According to r²SCAN+rVV10, TlSn2Te3 (space group Immm, No. 71) has a K_0 of 42 GPa.
At the r²SCAN level, La2CdGe3 (space group Pnma, No. 62) shows a calculated density of 6.67 g/cm³, a formation energy with respect to competing phases of -7 meV atom⁻¹, a crystal binding energy relative to isolated atoms of 4.20 eV atom⁻¹ and a N(E_F) of 0.15 per eV per atom.
According to r²SCAN, YHf2N3 (space group P63/mmc) has a net magnetic moment μ of 0.00 μB/atom.
According to r²SCAN, Ba4InTaO8 (space group Cmmm, No. 65) has a volume per atom of 16.6 Å³ per atom.
According to r²SCAN, Al3S4 (space group Fd-3m, No. 227) has a volume per atom of 18.0 Å³ per atom.
At the r²SCAN+U level, LiFeCr4O8 (space group F-43m) shows a G of 78 GPa and an elastic modulus of 202 GPa.
According to r²SCAN, for the best-conducting or the mean polarisation, Sc2Ag3 (space group I4/mmm, No. 139) (wavelength: 633, thickness: 10) (remark: above a zero of ε1 at 2.09 eV that is too damped to count) has an energy ħω_pl of the lowest plasma resonance (highest-conductivity or mean polarisation) of 10.73 eV.
At the r²SCAN level, ordered Cd0.75Zn0.25Se (space group I-42m, No. 121) shows a volume per atom of 27.1 Å³ per atom.
At the r²SCAN level, the (001) surface plane of PbY2Te4 (space group P2/m, No. 10) shows a valence band maximum below the vacuum level of 4.59 eV.
At the rev-vdW-DF2 level, Mg2Ga2Se4S (space group P-3m1, No. 164) shows a net magnetic moment μ of 0.00 μB/atom.
At the r²SCAN+rVV10 level, tin(IV) sulfide (space group R-3m, No. 166) shows a calculated density of 4.38 g/cm³, a formation energy with respect to competing phases of -86 meV atom⁻¹ and a crystal binding energy relative to isolated atoms of 3.73 eV atom⁻¹. As measured, SnS2 (P-3m1) has a cohesive energy of 3.49 eV per atom (heats of formation). As measured, SnS2 (berndtite, P-3m1) has a density of 4.5 g/cm³ (synthetic).
At the AMSET (on HSE06's bands) level, scheelite-type zirconium orthogermanate shows an electron drift mobility in the photodiode of 37.6 cm²/(V s) and a hole mobility in the photodiode of 9.9 cm²/(V s).
At the r²SCAN+U level, LuCu2O4 (space group I4_1/a, No. 88) shows a highest magnetic moment on any atom of 0.64 Bohr magnetons.
At the rev-vdW-DF2 level, Al2Se5 (space group C2/m, No. 12) shows a theoretical minimum vertical gap of the isolated monolayer minus its band gap of 0.10 eV, a monolayer ionization potential of 5.64 eV, a vacuum-level shift from one side of a freestanding layer to the other of 0.00 eV, a theoretical band gap increase from bulk to freestanding monolayer of 0.34 eV and a total magnetic moment per area of an isolated single layer of 0 μB per nm².
At the r²SCAN+rVV10 level, Li2In2SiS6 (space group Cc, No. 9) shows a volume per atom of 21.8 Å³ per atom. Measurements on Li2In2SiS6 (Cc) find a volume of 21.87 Å³/atom (296 K, diffraction).
According to r²SCAN+U, SrCu2(SeO3)2Cl2 (space group P2_1, No. 4) has a net magnetic moment μ of 0.00 μB/atom.
According to r²SCAN, V6AlGe (space group P4/mmm, No. 123) has a calculated density of 6.05 g/cm³, a formation energy with respect to competing phases of 59 meV atom⁻¹, a crystal binding energy relative to isolated atoms of 4.71 eV atom⁻¹ and a N(E_F) of 0.70 per eV per atom.
At the r²SCAN level, CaNiGe2 (space group Cmcm) shows a line resistivity at 8 nm linewidth and 300 K (square cross-section, r2SCAN) of 27.8 μΩ·cm.
At the r²SCAN level, CaSmAlO4 (space group I4mm, No. 107) shows a volume per atom of 11.5 Å³ per atom.
According to a thermal average over PBEsol's bands (fitted to HSE06's), Si2BP (space group I-42d, No. 122) has an n-type conductivity effective mass of 0.32 mₑ.
At the r²SCAN level, BaMg2Cu (space group Cmcm, No. 63) shows a K_0 of 27 GPa.
According to r²SCAN, SmAg2Ge2 (space group I4/mmm, No. 139) (remark: 4f moments left out) has a net magnetic moment μ of 0.00 μB/atom.
At the r²SCAN level, RhTe2 (space group Pa-3) shows a net magnetic moment μ of 0.00 μB/atom.
At the r²SCAN level, La3Sn4 (space group Cmcm) shows a K_0 of 57 GPa.